Computed values

At the DFT (PBEsol) level, the (20-25) surface of Pb4PtIr3O14 (R-3m) shows a surface energy of 1.10 J/m2. At the r2SCAN meta-GGA level, a (114)-oriented Zr4Ge3Si5 surface (I-4m2, #119) shows a surface energy of 1.50 J/m2. At the r2SCAN meta-GGA level, Li3Mn3O8 (Pmna, #53) shows a largest atomic moment of 2.36 μB, a magnetisation of 0.71 T, a size of the spin polarisation at Fermi level of 100 % and a lead of parallel spins over the best other order of 21 meV per magnetic atom. At the the study of doping limits (r2SCAN, against HSE06's band edges) level, K2NaAs (P6_3/mmc, #194) shows a p-type doping limit above the valence-band top of -0.32 eV and a n-type doping limit below the conduction-band bottom of -0.80 eV. According to r2SCAN+rVV10, Ba3HgTe3 (P4/nmm) has a shear modulus of 13 GPa and a Young's modulus of 35 GPa. According to r2SCAN+rVV10, Zn2InTaN4 (I-42m, #121) has a bulk modulus of 162 GPa. According to HSE06 hybrid DFT, NaGeSi2As3 (P6_3/m, #176) has a calculated least direct gap of 1.75 eV. According to r2SCAN meta-GGA, a (111)-oriented Cs2NaYH6 surface (Fm-3m, #225) has an ionization energy of 4.06 eV. According to SCAN, TlBa2F7 (R-3, #148) has a density of 6.05 g/cm³. According to r2SCAN meta-GGA, Zr8Ge8Sb2AsTe5 (P1, #1) has a density of 7.30 g/cm³, an energy above competing phases of 49 meV/atom, a cohesive energy of 4.78 eV/atom and a states at Fermi level of 0.28 per eV per atom. According to GW (G0W0@r2SCAN), paradamite (Zn2(AsO4)(OH)) has a calculated band gap of 5.43 eV. According to r2SCAN meta-GGA, Nb5VO15 (Cc, #9) has a calculated band gap of 2.54 eV. At the r2SCAN meta-GGA level, KCdAs (P4/nmm, #129) shows a bulk modulus of 30 GPa. At the r2SCAN+rVV10 level, YCI (C2/m, #12) shows a barrier to sliding of 0.98 meV/Å² and a barrier to sliding, at the harder gap if there are two of 0.98 meV/Å². According to r2SCAN meta-GGA, In31TcO31N (Cm) has a shear modulus of 28 GPa and a Young's modulus of 76 GPa. At the r2SCAN meta-GGA level, Mg9Hg8Br18 (P-3m1, #164) shows a density of 4.86 g/cm³, an energy above competing phases of 50 meV/atom and a cohesive energy of 2.50 eV/atom. According to r2SCAN meta-GGA, CdPtO2(OH)2 (C2/m, #12) has a net moment of 0.00 μB/atom. According to r2SCAN+rVV10, a (0001)-oriented Li2TlMgSbSe4 surface (P6_3mc, #186) has a surface energy of 0.30 J/m2. At the r2SCAN meta-GGA level, Mn9Si2B8 (Immm, #71) (remark: the magnetic order is undecided) shows a net moment of 0.48 μB/atom. At the r2SCAN+rVV10 level, Sr2TiGeO6 (P4/mmm) shows a bulk modulus of 196 GPa. According to HSE06 hybrid DFT, Li2Sr3GeSe2 (P-3m1, #164) has a calculated band gap of 0.09 eV. At the r2SCAN meta-GGA level, Y3IrS6 (Ia-3, #206) shows an energy of formation of -1.76 eV/atom. According to r2SCAN meta-GGA, ErCuZn2O4 (P-3m1, #164) has an energy of formation of -2.12 eV/atom. At the r2SCAN meta-GGA level, TiS (P-6m2, #187) shows a volume of 14.8 Å³/atom. Experiment gives TiS (R-3m) a volume of 14.86 Å³/atom (diffraction). At the r2SCAN meta-GGA level, Ti3Os2Bi2 (I4/mmm, #139) shows a volume of 20.0 Å³/atom. At the r2SCAN meta-GGA level, Nd4Si4O5N6 (P213) shows an energy of formation of -2.35 eV/atom. At the HSE06 hybrid DFT level, LiCuZnSiS4 (I-4, #82) shows a volume of 18.7 Å³/atom. At the r2SCAN meta-GGA level, Ta4MoC5 (I4/m) shows an energy of formation of -0.53 eV/atom. At the r2SCAN meta-GGA level, a (021)-oriented Y2Rh2Si surface (C2/c, #15) shows a surface energy of 1.36 J/m2. At the r2SCAN+rVV10 level, Mg8MoSn7Sb16 (P-4) (remark: the magnetic order is undecided) shows a largest atomic moment of 1.50 μB, a magnetisation of 0.02 T and a lead of parallel spins over the best other order of 0.0 meV per magnetic atom. At the r2SCANh level, V7SiO20 (P-1, #2) shows a net moment of 0.00 μB/atom. At the r2SCAN+rVV10 level, Nd3AsSe3 (R3c, #161) shows a volume of 25.2 Å³/atom.